With SevenNet-l3i5 (machine-learned potential), we obtain for substitutional antimony on the silicon site (Sb_Si) in Mn5Si3-type Nb₅Si₃ (1 in 12) a ΔE_sub of 1.21 eV.
Calculations on Nb6Mo5Al in Immm with GGA-PBEsol yield a ΔEf of -0.14 eV per atom.
Calculations on monoclinic ordered Zn₀.₇₅Cd₀.₂₅S in Pm with PBE0 yield a calculated energy gap of 3.57 eV. As measured, Zn0.75Cd0.25S (alloy, P63mc) has a band gap of 3.2 eV (film, optical absorption).
With r²SCAN, we obtain for the (001) surface of Co4CuSe8 in F-43m (14.6 Å film) an average nearest-neighbor distance ⟨dNN⟩ of 2.318 Å, a height difference between the highest and lowest nuclei in the film of 12.53 Å and a closest atom–atom distance of 2.210 Å.
With OFR2, we obtain for a neutral iridium-on-aluminum antisite (Ir_Al) in tetragonal Al₄IrCaSi₂ in P4/mmm (32-atom cell) a mean density of states in a window of roughly ±0.4 eV centred on EF of 0.269 states/eV per atom.
Calculations on a neutral aluminum-on-magnesium antisite (Al_Mg) (next to 11 Al and 1 Mg) in orthorhombic Al₁₃Mg₃ in Amm2 (32-atom cell) with AM05 (remark: doubtful: the k-mesh, or the interpolation on it, may be too coarse) yield a mean density of states in a window of roughly ±0.4 eV centred on EF of 0.347 states/eV per atom.
Calculations on the (100) monoclinic SnIn₂Ag₈ surface in C2/m (14.3 Å film) with r²SCAN yield a specific surface energy of 0.89 J/m^2.
Calculations on cubic Laves phase Co₂Ti with r2SCAN-L (remark: doubtful: it includes the strain energy of another functional's geometry) yield a ΔEf of -0.27 eV per atom.
With optB86b-vdW, we obtain for tetragonal Ir₂TaMg in P4/mmm a mean density of states in a window of roughly ±0.2 eV centred on EF of 0.582 states/eV per atom and an average electron speed at the Fermi level of 5.599 10⁵ m/s.
Calculations on the (100) tetragonal Rh₃RuHf₄ surface in I4/mmm (6.8 Å film) with HISS (remark: doubtful: it includes the strain energy of another functional's geometry) yield a specific surface energy of 1.88 J/m^2.
Calculations on monoclinic AgYCaS₃ in P2₁/m with HSE yield a calculated widest band gap in the vicinity of the Fermi level of 1.928 eV and a calculated occupied-unoccupied gap of 1.928 eV.
Calculations on monoclinic BiSnCsI₄Br₂ in Cc with r²SCAN yield an electron band mass of 0.79 m₀.
With optB88-vdW, we obtain for a neutral missing hafnium atom (Va_Hf) (next to 3 Hf, 1 Mo and 12 V) in monoclinic MoV₈Hf₃ in Cm (36-atom cell, from the pure elements) (remark: doubtful: it includes the strain energy of another functional's geometry) a defect formation energy of 4.16 eV.
With GGA-PBEsol, we obtain for substitutional hafnium on the bismuth site (Hf_Bi) in monoclinic BiBO₃ in P2₁/c (1 in 8) a net spin magnetisation per cell of 1 Bohr magnetons and a highest spin moment of any atom of 0.188 Bohr magnetons.
Calculations on the (010) monoclinic BiHfSr₂O₆ surface in P2₁/c (11.9 Å film) with r2SCAN+rVV10 yield a CBM depth below vacuum of 3.72 eV.
With GGA-PBEsol, we obtain for the (100) tetragonal Ga₂Sc₄O surface in I4/mmm (6.3 Å film) a mean density of states in a window of roughly ±0.2 eV centred on EF of 1.122 states/eV per atom.